{"compound": "Mg2MnPd6", "space_group": "P42/mnm", "system": "(001) slab", "method": "DFT (r2SCAN)", "surface energy σ [J/m²]": 1.48}
{"compound": "MgInGaS4", "space_group": "I-4", "method": "r²SCAN+rVV10", "crystallographic density D_x [g/cm^3]": 3.46, "energy above the convex hull of competing phases [meV/atom]": 39, "cohesive energy of the solid [eV/atom]": 3.86}
{"compound": "LiSrSb", "space_group": "Pnma", "system": "gap: HSE06, wavelength: 589, thickness: 500", "method": "r²SCAN with independent particles and HSE06's gap, where absorption reaches 1 per μm", "remark": "0.58 eV above the gap", "threshold energy hν for an absorption coefficient of 1 per micron [eV]": 1.79}
{"compound": "Ti2V3C4", "space_group": "C2/m", "method": "DFT (LDA)", "atomic volume [A^3/atom]": 9.8}
{"compound": "GdNiBi", "space_group": "F-43m", "method": "DFT (r2SCAN)", "B_0 [GPa]": 85}
{"compound": "CaMg4Fe3P16O48", "space_group": "P-1", "method": "r²SCAN+U", "B_0 [GPa]": 66}
{"compound": "Zr6ON5", "space_group": "C2/m", "system": "(131) slab", "method": "DFT (r2SCAN)", "work function [eV]": 2.11}
{"compound": "As2Se3", "space_group": "R-3m", "method": "r²SCAN+D4", "E_exf per unit area [meV Å⁻²]": 17.5, "exfoliation energy E_exf (dispersion term omitted) [meV Å⁻²]": 5.07}
{"compound": "BiF4", "space_group": "I41/amd", "method": "DFT (r2SCAN)", "net magnetization [μB per atom]": 0.00}
{"compound": "Ag2Ga2Se3S", "space_group": "C2", "system": "nitrogen in an interstitial position", "method": "the study of a defect (r²SCAN, against HSE06's band edges)", "mid-gap defect formation energy in the most favourable chemical-potential limit [eV]": 3.43, "interstitial E_f at E_F = E_g/2 (elemental chemical potential) [eV]": 2.40}
{"compound": "Li2ZrTeO6", "space_group": "R3", "method": "an optimally tuned hybrid with spin-orbit coupling", "calculated VBM–CBM gap [eV]": 5.78, "expt.": "band gap = 4.06 eV"}
{"compound": "Ag16Zn8Sn7VTe8S24", "space_group": "Cm", "method": "r²SCAN+rVV10", "net magnetization [μB per atom]": 0.00}
{"compound": "RbCu2In9", "space_group": "P6/mmm", "method": "r²SCAN+rVV10", "crystallographic density D_x [g/cm^3]": 6.87, "energy above the convex hull of competing phases [meV/atom]": 56, "cohesive energy of the solid [eV/atom]": 2.83, "total density of states (TDOS) at E_F [per eV per atom]": 0.43}
{"compound": "Ca3BN3", "space_group": "P4/mmm", "method": "DFT (r2SCAN)", "electronic part of the relative permittivity (ε_el)": 4.89, "min. optical phonon freq. (Γ point) [cm⁻¹]": 109, "highest Γ-point phonon frequency including LO–TO splitting [cm⁻¹]": 1774}
{"compound": "Zr4Al2S", "space_group": "R-3m", "method": "DFT (r2SCAN)", "B_0 [GPa]": 101}
{"compound": "YAgTe2", "space_group": "P-421m", "system": "(101) surface", "method": "DFT (r2SCAN)", "surface energy σ [J/m²]": 0.47}
{"compound": "MgHf3N4", "space_group": "Cmmm", "method": "DFT (r2SCAN)", "elastic shear modulus [GPa]": 178, "modulus of elasticity [GPa]": 430}
{"compound": "orthorhombic YMnO3", "method": "DFT (r2SCAN)", "remark": "without LO-TO splitting", "top zone-centre optical mode [cm⁻¹]": 650, "expt.": "highest zone-centre phonon = 617.3 cm⁻¹ (powder, polarized micro-Raman at room temperature)"}
{"compound": "A15 V3Ge", "space_group": "Pm-3n", "method": "DFT-PBEsol", "crystallographic density D_x [g/cm^3]": 7.19, "energy above the convex hull of competing phases [meV/atom]": -66, "total density of states (TDOS) at E_F [per eV per atom]": 1.83}
{"compound": "In2TeSe4", "space_group": "I4/m", "system": "antimony replacing tellurium", "method": "the study of a defect (r²SCAN+rVV10, against HSE06's band edges)", "mid-gap defect formation energy in the most favourable chemical-potential limit [eV]": 0.98}
{"compound": "ZrFe3", "space_group": "P63/mmc", "method": "DFT (r2SCAN)", "heat of formation [eV/atom]": 0.12}
{"compound": "Cs4HfSe4", "space_group": "I-42m", "method": "r²SCAN+rVV10", "elastic shear modulus [GPa]": 5, "modulus of elasticity [GPa]": 14}
{"compound": "Ga4AsP3", "space_group": "Amm2", "method": "r²SCAN+rVV10", "crystallographic density D_x [g/cm^3]": 4.49, "energy above the convex hull of competing phases [meV/atom]": 7, "cohesive energy of the solid [eV/atom]": 3.72}
{"compound": "Chevrel-phase NaMo6Se8", "system": "(01-12) slab", "method": "DFT (r2SCAN)", "surface energy σ [J/m²]": 0.41}
{"compound": "Tb2SeS", "space_group": "R-3m", "system": "(10-14) slab", "method": "DFT (r2SCAN)", "NH3 adsorption energy ΔE_ads in the molecular state from r2SCAN [eV]": -0.90}
{"compound": "NaNb3O8", "space_group": "P21/m", "method": "DFT (r2SCAN)", "net magnetization [μB per atom]": 0.00}
{"compound": "pyroxene-type BiGaO3", "method": "a search for surface states (r²SCAN)", "calculated extent of unoccupied surface states into the band gap [eV]": 0.00, "calculated energy by which filled surface states extend into the bandgap [eV]": 0.00, "calculated energy range of the band gap covered by surface states [eV]": 0.00}
{"compound": "monoclinic Li2SnO3", "space_group": "C2/c", "method": "DD-RSH-CAM with spin-orbit coupling", "calculated smallest vertical gap relative to the band gap E_g, both from DD-RSH-CAM [eV]": 0.10}
{"compound": "Zr2Ga3", "space_group": "Fdd2", "system": "(100) surface", "method": "DFT (r2SCAN)", "surface energy σ [J/m²]": 1.64}
{"compound": "Li7Hg2", "space_group": "P-3m1", "system": "(10-12) slab", "method": "DFT (r2SCAN)", "remark": "on (10−12), with the saddle 0.42 eV below the gas", "r2SCAN E_act for surface dissociation of H2O (gas-phase initial state) [eV]": 0.00}
{"compound": "Rh2Pt7", "space_group": "P-31m", "method": "DFT (r2SCAN)", "elastic shear modulus [GPa]": 89, "modulus of elasticity [GPa]": 239}
{"compound": "CuInGeS4", "space_group": "I-4", "method": "r²SCAN+rVV10", "calculated VBM–CBM gap [eV]": 1.58}